Calculations on TiAu4 [C2/m] with vdW-DF-cx yield a N(E) within ~0.4 eV of EF of 0.743 states/eV per atom.
As measured, undoped Ba5Nb4O15 (P-3m1) has a band gap of 3.59 eV (powder, UV-vis diffuse reflectance). With EV93, we obtain for an Al-for-Nb substitution (3-fold site) in hexagonal perovskite Ba5Nb4O15 (substitution level 1/4) a calculated widest band gap in the vicinity of the Fermi level of 1.963 eV and a calculated electronic gap between occupied and empty levels of 0.091 eV.